DFT results

With HSE12, we obtain for a (110) film of Sc2PdCu2 (about 12 Å thick (on the ordered crystal's own axes)) a work function φ of 3.78 eV.

Calculations on a neutral vacancy on the O sublattice in TeO₃ (P6₃22, hexagonal) (48-atom cell, O-rich) with r2SCAN meta-GGA yield a formation energy E_f of 2.08 eV.

With DFT-LDA, we obtain for Zr₄GaSnC₂ (P6̄m2, hexagonal) (remark: doubtful: it includes the strain energy of another functional's geometry) a formation energy from the elements of -0.84 eV per atom.

With r2SCAN meta-GGA, we obtain for CuRh₅Al₉ (R3, rhombohedral) a D_calc of 5.973 g/cm3, an average nearest-neighbor distance of 2.496 Å, an a of 7.191 Å, a unit cell dimension c of 15.29 Å, a mean nearest-neighbour (NN) distance of copper for a coordination number of 11 of 2.659 Å and a mean nearest-neighbour (NN) distance of rhodium for a coordination number of 11 of 2.641 Å.

Calculations on the (1 0 0) SrNiGeN surface (P4/nmm, tetragonal) (7.5 Å film) with r2SCAN meta-GGA yield an average nearest-neighbor distance of 2.101 Å, an extent of the slab's atomic coordinates along the surface normal of 6.000 Å and a closest atom–atom distance of 1.776 Å.

With r2SCAN meta-GGA, we obtain for Hf substituting for Sc (next to 2 In and 10 Sc) in Sc7In (Fm-3m) (1 in 28) an energy of substitution of 0.27 eV.

With r2SCAN meta-GGA, we obtain for Sr₃CaAu₂Zn₆ (Pm, monoclinic) a volume per atom of 23.0 Å³/atom.

Calculations on Cd replacing Sb in Sr₂SbSnP (P1̄, triclinic) (1 in 6) with HSE06 hybrid DFT (remark: doubtful: the result may have an error that comes from the set-up or the analysis) yield a highest spin moment of any atom of 0.107 μ_B.

With SevenNet-l3i5 (machine-learned potential), we obtain for G-phase Ti₆Ni₇Al₁₆ a formation energy from the elements of -0.60 eV per atom.

Calculations on Sn₂SbSe₄ (Fdd2, orthorhombic) with PET-OMAD-S (machine-learned potential) yield an isotropic shear modulus μ (Hill approximation) of 15.01 GPa, an E_VRH of 40.50 GPa, a VRH Poisson's ratio of 0.349, a polycrystalline longitudinal elastic wave velocity v_l of 3.349 km/s, a transverse wave speed c_T in a polycrystalline solid of 1.612 km/s and a θ_D from elastic constants of 178.3 K.

Calculations on a neutral vacancy on the Co sublattice in CoNi₃Ge₄ (Pm, monoclinic) (32-atom cell, from the pure elements) with PET-OMat-S (machine-learned potential) yield a formation energy E_f of 1.00 eV.

In experiments on undoped SrNb2O6 (P21/c), the band gap is 4.18 eV (powder, UV-vis diffuse reflectance absorption edge). With DD-PBE0, we obtain for Cl replacing O (site 1 of 3) in SrNb₂O₆ (C2/m, monoclinic) (1 in 18) a calculated largest E_g near the Fermi energy of 3.503 eV, a calculated energy gap between occupied and unoccupied states of 2.348 eV, a net magnetic moment of the simulation cell (spin only) of 1 μ_B and a highest spin moment of any atom of 0.763 μ_B.

Calculations on Fr₅Br₂I₃ (C2/m, monoclinic) with DFT (PBEsol) yield a formation energy from the elements of -1.69 eV per atom.

With DFT-LDA, we obtain for a neutral Ni-on-Cu antisite defect in Ni₂CuAl₂ (R3m, rhombohedral) (35-atom cell, from the pure elements) (remark: doubtful: it includes the strain energy of another functional's geometry) a formation energy E_f of -0.16 eV.

With r2SCAN meta-GGA, we obtain for the (1 1 0) ScHfZn₂ surface (Fm3̄m, cubic) (9.3 Å film) a density of states within about 0.2 eV of the Fermi energy of 0.887 states/eV per atom.

With RS-DDH, we obtain for antifluorite Na₂Se (Fm3̄m, cubic) a calculated largest E_g near the Fermi energy of 3.680 eV and a calculated energy gap between occupied and unoccupied states of 3.680 eV.

Calculations on a (100) slab of RuCuAl₄ (about 12 Å thick, with Ga for the outermost Al) with r2SCAN meta-GGA yield a density of states within about 0.2 eV of the Fermi energy of 0.388 states/eV per atom.

With EAM (force field), we obtain for the (101̄1) Ag₇Cu₂ surface (P3̄m1, trigonal) (9.7 Å film) an E_surf of 0.98 J/m2.

With HISS, we obtain for the (1 0 0) Fr₂HgF₂Cl₂ surface (I4/mmm, tetragonal) (7.4 Å film) an electron affinity χ of 2.59 eV.

Calculations on Ti replacing Fe in LiLa₂FeO₆ (R3̄, rhombohedral) (1 in 4) with HISS (remark: not the ground state) yield a calculated largest E_g near the Fermi energy of 2.369 eV, a calculated energy gap between occupied and unoccupied states of 0.375 eV and a highest spin moment of any atom of 2.836 μ_B.

With r2SCAN meta-GGA, we obtain for Se substituting for Br (next to 2 Ca and 1 Mn) in a sheet of Ca2MnBr6 (1 in 18) (remark: doubtful) an IP of 6.73 eV.

With r2SCAN meta-GGA, we obtain for Ni₆In₂SnSb (P6̄m2, hexagonal) a density of states within about 0.4 eV of the Fermi energy of 0.577 states/eV per atom.

Calculations on the (1 1 0) V₄W₃Mn surface (P4/mmm, tetragonal) (8.5 Å film) with DFT-LDA yield a density of states within about 0.2 eV of the Fermi energy of 0.895 states/eV per atom.

With r2SCAN meta-GGA, we obtain for Mg₃Y₃Zn₂Al (P6̄2m, hexagonal) a calculated band gap of 0.00 eV.